First-principles data

DFT-HSE06 gives Ca2MgO2I2 in C2/m a computed smallest direct gap of 4.492 eV and a median energy of the optical transitions of 7.837 eV.
rVV10 predicts that UPSe in P4/nmm, #129 has a volume of 22.0 Å³ per atom. Measurements on it find a volume of 21.30 Å³/atom (diffraction).
DFT-PBEsol gives RuNi3Ge2Si2 in Amm2, #38 a volume of 12.5 Å³ per atom.
PET-OMat-S (machine-learned potential) predicts that Sn3GeTe4 in Pmmm, #47 has a volume of 31.4 Å³ per atom.
BEEF-vdW predicts that Y2Pt2In in Immm has a density of states within about 0.2 eV of the Fermi level of 0.618 states/eV per atom.
DFT-HSE06 gives L10 VRh (ε_[100] = +1%, uniaxial) a computed band gap of 0.00 eV.
DD-r2SCANH predicts that KRb3Na2Ir2Br12 in Cm, #8 has a computed smallest direct gap of 4.600 eV.
DFT-r2SCAN predicts that MgTi2TaO6 in R3, #146 has a volume of 10.6 Å³ per atom.